DFT results

According to HSE06, a substitutional In impurity at the Ti site (InTi) in Hf₂TiGeO₈ (space group Pmmm) (site fraction 1/4) has a theoretical widest DOS gap near the Fermi level E_F of 3.240 eV and a theoretical gap between the highest occupied and lowest unoccupied levels of 0.000 eV.
At the HSE06+D3(BJ) level, ordered In₀.₂₅Ga₀.₇₅Te₀.₇₅Se₀.₂₅ (space group P3m1) shows a theoretical widest DOS gap near the Fermi level E_F of 1.160 eV and a theoretical gap between the highest occupied and lowest unoccupied levels of 1.160 eV.
At the r²SCAN+rVV10 level, a substitutional Pt impurity at the Ta site (PtTa) in orthorhombic lanthanum tantalate (site fraction 1/4) shows a theoretical widest DOS gap near the Fermi level E_F of 1.795 eV and a theoretical gap between the highest occupied and lowest unoccupied levels of 0.388 eV.
According to M06-SX, RaGa₂SiSe₆ (space group P1) has a theoretical widest DOS gap near the Fermi level E_F of 3.570 eV and a theoretical gap between the highest occupied and lowest unoccupied levels of 3.570 eV.
At the HSE06 level, LaYTiO₅ (space group P1) shows a theoretical widest DOS gap near the Fermi level E_F of 4.726 eV and a theoretical gap between the highest occupied and lowest unoccupied levels of 4.726 eV.
According to r²SCAN, a substitutional Cd impurity at the Na site (CdNa) in Na₂Ba₂UO₂S₄ (space group P1̄) (25% Cd doping) has a theoretical widest DOS gap near the Fermi level E_F of 1.173 eV and a theoretical gap between the highest occupied and lowest unoccupied levels of 0.000 eV.
At the HSE06 level, MgCd2Zn3Se6 (space group Cm) shows a theoretical widest DOS gap near the Fermi level E_F of 2.105 eV and a theoretical gap between the highest occupied and lowest unoccupied levels of 2.105 eV.
According to r²SCAN, a substitutional N impurity at the O site (NO) in scheelite-type calcium molybdate (space group I4₁/a) (6.25% N doping) has a theoretical widest DOS gap near the Fermi level E_F of 1.956 eV and a theoretical gap between the highest occupied and lowest unoccupied levels of 1.165 eV. In experiments on undoped CaMoO4 (I41/a), the band gap is 3.87 eV (powder, optical band gap).